First-principles data

formula  symmetry  case  theory  remark  calculated minimum vertical band gap [eV]  measured
ordered InP0.4As0.6  Imm2  -  HSEsol  -  0.622  InP0.4As0.6 (alloy, F-43m): band gap = 0.79 eV (film, 77 K, photoluminescence)
La3ScO6  R3  -  PBEsol  -  3.760  -
β-gallium nitride  -  -  HSE06@PBE  -  2.735  band gap = 3.3 eV (zincblende, low temperature)
hexagonal chromium disilicide  -  -  HSE06  -  1.629  smallest direct gap = 0.67 eV (optical absorption)
Ba2LaTaO6  R-3  +1% biaxial strain in the (0001) plane  PBE  -  3.814  -
K2MgH4  I4/mmm  -  PBE0@PBE  -  5.689  -
ordered In0.75Al0.25P  P3m1  -  B3LYP  -  2.313  In0.75Al0.25P (alloy, P63mc): band gap = 2.05 eV (nanostructure, 300 K, cathodoluminescence)
ordered Ga0.5Al0.5As  R3m  -  HSEsol  -  1.814  -
zirconium oxysulfide  P-4m2  -  HSE06@PBE  -  3.022  -
CdSn5S6  Pm  -1.5% biaxial strain in the (010) plane  HSEsol  -  1.174  -
In5AlN6  P3m1  -  B3LYP  -  1.348  -
TiPt2S2Se4  -  sheet  GFN1-xTB (tight binding)  -  0.513  -
CuBiO2  P3m1  at 8 GPa  GW (G₀W₀@PBE)  -  1.633  -
ScTaO4  P-4m2  -  RPBE  -  3.017  -
Bi2Se2Te  -  free-standing 2D crystal, +1.6% biaxial strain in its plane  HSE06@PBE  -  1.934  -
perovskite potassium magnesium fluoride  Pm-3m  -1.5% uniaxial strain along [110]  HSE06@PBE  -  9.862  -
YZnGaO4  R3m  +1.6% biaxial strain in the (10-10) plane  PBEsol  -  2.347  -
Ag2Cu2TeO6  C2/m  -  PBE0  doubtful: the step to a band edge, which was taken from another method's bands, may not hold here  2.946  -
zinc-blende aluminum phosphide  -  +2.25% biaxial strain in the (001) plane  RPBE  -  2.751  unstrained AlP (zincblende, F-43m): smallest direct gap = 3.63 eV (at zone centre, extrapolated to 0 K)
Ge4S2SeTe  Pm  +3% biaxial strain in the (001) plane  rev-vdW-DF2  -  0.750  -
TiSiO4  Cmmm  +0.8% biaxial strain in the (010) plane  PBE  -  1.069  -
ZrSSe  -  sheet  HSE06@PBE  -  2.315  -
ordered Zr0.25Hf0.75O2  C222  +2% biaxial strain in the (010) plane  HSE06@PBE  -  5.942  -
SbAlSe2Te  -  free-standing 2D crystal, on the lattice of SbScSe2Te  PBEsol  -  0.610  -
Cd4SbB3O10  Cm  -2% biaxial strain in the (010) plane  LDA  -  2.627  -
RbO3Br  R3m  -  GW (G₀W₀@PBE)  -  6.194  -
2H-gallium arsenide  -  -  GW (G₀W₀@LDA)  -  0.963  GaAs (zincblende, F-43m): band gap = 1.42 eV (298 K)
Li7AgO4  P-43m  -  GW (G₀W₀@PBEsol)  -  4.207  -
InGaAl2N4  I-4  +2.4% uniaxial strain along [100]  GW (G₀W₀@PBE)  -  3.378  -
HfSn2O6  I4/mmm  -  HSE06@PBE  -  2.588  -
ZrGeSi2O8  P2/m  -  SCAN  -  1.930  -
ordered Ge0.25Sn0.75O  P4mm  -  vdW-DF-cx  -  1.425  -